With DFT (PBE), we obtain for CsPd₂P₂ (I4/mmm) a volume of 24.9 Å³ per atom.
Calculations on nickeline (NiAs) (P63/mmc) with DFT (PBE) yield a volume of 14.5 Å³ per atom. When it is measured, the volume is 14.07 Å³/atom (diffraction).
With HSE06 hybrid DFT, we obtain for Ge2ON2 (Cmc21) a volume of 13.9 Å³ per atom. In experiments on Ge2ON2 (Cmc21), the volume is 13.68 Å³/atom (diffraction).
With DFT (PBEsol), we obtain for LaZnGa (P63mc) a volume of 22.2 Å³ per atom.
Calculations on delafossite LaCuO₂ with r2SCAN+rVV10 yield a volume of 17.9 Å³ per atom. In experiments on it, the volume is 18.10 Å³/atom (diffraction).
With r2SCAN meta-GGA, we obtain for Ho₂LuNi₂ (C2/m) a volume of 21.4 Å³ per atom.
Calculations on Li2SrO2 (P-3m1) with r2SCAN meta-GGA yield a volume of 12.0 Å³ per atom.
With r2SCAN meta-GGA, we obtain for TlCuSc₂Se₄ (R3m) a volume of 23.7 Å³ per atom.
With r2SCAN meta-GGA, we obtain for Pd₂In₃Sn (C222₁) a volume of 21.3 Å³ per atom.
With r2SCAN meta-GGA, we obtain for TmAuO2 (P63/mmc) a volume of 15.7 Å³ per atom.
With r2SCAN meta-GGA, we obtain for CaCo₃ (R3̄m) a volume of 14.9 Å³ per atom.
With r2SCAN meta-GGA, we obtain for Cu2ZrGeS4 (Cm) a volume of 18.6 Å³ per atom.